GaTi2SbO8 (No. 14) was studied in r2SCANh, where its net magnetization equals 0.0 μB per atom.
a ScMgCCl(20-21) slab (No. 186) was studied in r2SCAN meta-GGA (remark: may be polar), where its surface energy γ equals 1.2 J/m2.
TiSnO2 (No. 4) was studied in r2SCAN+U+rVV10, where its net magnetization equals 0.0 μB per atom.
ZnSc2CrO6 (No. 15) was studied in r2SCAN+U, where its E_f equals -2.7 eV/atom.
Mg3MnO4 (No. 166) was studied in HSE06 hybrid DFT, where its maximum local magnetic moment equals 4.22 μ_B, its saturation magnetization equals 0.00 T and its energy change from FM to the most stable non-FM ordering equals -65 meV per magnetic atom.
Within r2SCAN meta-GGA, MgV2S3 (No. 167) is found to have a bulk modulus B_0 of 92 GPa.
Co3Al (No. 123) was studied in r2SCAN meta-GGA, where its shear modulus of elasticity equals 98 GPa and its tensile modulus equals 249 GPa.
Within r2SCAN meta-GGA, GaHfN (No. 166) is found to have a density of 9.33 g/cm^3, an energy relative to the most stable decomposition products of 174 meV atom⁻¹, an E_coh of 5.77 eV/atom and a density of states at the Fermi energy of 0.25 per eV per atom.
Ni3Ga2As (No. 62) was studied in DFT (PBEsol), where its net magnetization equals 0.0 μB per atom.
Within r2SCAN meta-GGA, Pt2CoAl (No. 123) is found to have an average volume per atom of 14 Å3/atom.
Measurements on ZnSnSb2 (I-42d) find a bulk modulus of 52.6 GPa (polycrystal, from pulse-echo speeds of sound extrapolated to zero porosity). Within r2SCAN+rVV10, ZnSnSb2 (No. 115) is found to have a bulk modulus B_0 of 50 GPa.
Within r2SCAN meta-GGA, Y2In3N5 (No. 157) is found to have a density of 6.26 g/cm^3, an energy relative to the most stable decomposition products of 83 meV atom⁻¹, an E_coh of 4.70 eV/atom and a density of states at the Fermi energy of 0.02 per eV per atom.
Within r2SCAN+rVV10, the (001) surface of CsRb2TlAt4 (P4/mmm) is found to have a surface energy γ of 0.2 J/m2.
La4Ni5Ru (No. 12) was studied in r2SCAN meta-GGA, where its E_f equals -0.3 eV/atom.
Within r2SCAN meta-GGA, Nb6Mn6BeSi4B (No. 189) is found to have a density of 6.84 g/cm^3, an energy relative to the most stable decomposition products of 36 meV atom⁻¹, an E_coh of 5.32 eV/atom and a density of states at the Fermi energy of 0.54 per eV per atom.
ScSbSe2 (P21/m) was studied in r2SCAN+rVV10, where its computed min. direct gap equals 0.21 eV.
Within r2SCAN meta-GGA, a Zn2Co3IrS8(110) slab (No. 212) (non-spin-polarized) (remark: may be polar) is found to have a surface energy γ of 1.1 J/m2.
Cs2AuSn (No. 121) was studied in r2SCAN meta-GGA, where its E_f equals -0.3 eV/atom.
Within r2SCAN meta-GGA, a ZrTe(001) slab (No. 109) is found to have a surface energy γ of 1.2 J/m2.
La2PNSe4 (P21) was studied in r2SCAN+rVV10, where its E_f equals -1.6 eV/atom.
Y2PtP2S (No. 25) (non-spin-polarized) was studied in r2SCAN+rVV10, where its density equals 6.65 g/cm^3, its E_coh equals 5.72 eV/atom and its density of states at the Fermi energy equals 0.292 per eV per atom.
Within r2SCAN meta-GGA, NaLaRu3OsAs4 (No. 3) is found to have a shear modulus of elasticity of 38 GPa and a tensile modulus of 98 GPa.
a Co3Ni24Ge5(100) slab (No. 221) was studied in r2SCAN meta-GGA, where its surface energy γ equals 2.2 J/m2.
Within r2SCAN+U, CaCu3Re4O12 (No. 204) is found to have an average volume per atom of 11 Å3/atom.
Zr3O (No. 12) was studied in r2SCAN meta-GGA, where its E_f equals -1.5 eV/atom.
Within r2SCAN meta-GGA, Ba3V2O7 (P21/c) is found to have an average volume per atom of 19 Å3/atom.
CoRhBi (No. 119) was studied in r2SCAN+rVV10, where its net magnetization equals 0.0 μB per atom.
Within r2SCAN meta-GGA, Nb4V12SiB9 (P4/mcc) is found to have an E_f of -0.7 eV/atom.
MgFe4V2O12 (Cm) was studied in r2SCAN+U, where its shear modulus of elasticity equals 36 GPa and its tensile modulus equals 99 GPa.
Within AFQMC on cohesion (with the RPA's size correction), LiBe4P3 (No. 107) is found to have an AFQMC cohesive energy of 3.71 eV/atom and a relative correlation contribution to the cohesive energy of 37 %.
Within r2SCAN meta-GGA, NbInSn (P2/m) (no spin) is found to have a density of 8.38 g/cm^3, an E_coh of 3.99 eV/atom and a density of states at the Fermi energy of 0.725 per eV per atom.
Within r2SCAN+U, Fe3CrMo2O12 (P-1) is found to have a computed min. direct gap of 1.98 eV.